Calculated properties

TaMoN₂ (P6₃/mmc, no. 194), (101̄0) biaxial strain, ε = +0.75% / r2SCAN meta-GGA / calculated band gap 0.00 eV
B₂AsSb (P3m1, no. 156), (0001) biaxial strain, ε = -1.6% / HSE06@PBE / calculated band gap 1.14 eV
K₄InTaCl₁₂ (R3̄m, no. 166), (0001) biaxial strain, ε = -1.5% / HSE06@PBE / calculated band gap 3.08 eV
MoPtNiAl₃ (Amm2, no. 38) / r2SCAN meta-GGA / calculated band gap 0.00 eV
cubic perovskite caesium lead fluoride / r2SCAN meta-GGA / calculated band gap 3.35 eV
MgCd₂Te₃ (P3m1, no. 156), (0001) biaxial strain, ε = +1% / mBJ / calculated band gap 2.09 eV
ordered Ga₀.₁₂₅Al₀.₈₇₅As (C2/m, no. 12), under uniaxial strain of -1.5% in the [100] direction / DFT (PBEsol) / calculated band gap 0.00 eV
beta-cristobalite silicon(IV) oxide (Fd3̄m, no. 227), under uniaxial strain of -2.4% in the [111] direction / DFT (PBE) / calculated band gap 5.33 eV; vs measured: unstrained SiO2 (amorphous, fused silica): band gap = 9.0 eV (298 K)
Zr₄Al₂CN (P3̄m1, no. 164) / r2SCAN meta-GGA / calculated band gap 0.00 eV
InGaAlP₃ (P3m1, no. 156) / GW (G0W0 from PBE) / calculated band gap 1.79 eV
1T-cobalt ditelluride / DFT-LDA / calculated band gap 0.00 eV; vs measured: CoTe2 (Pnnm): band gap = 0 eV (a metal, no gap)
TiW₅ (Cmmm, no. 65) / SCAN / calculated band gap 0.00 eV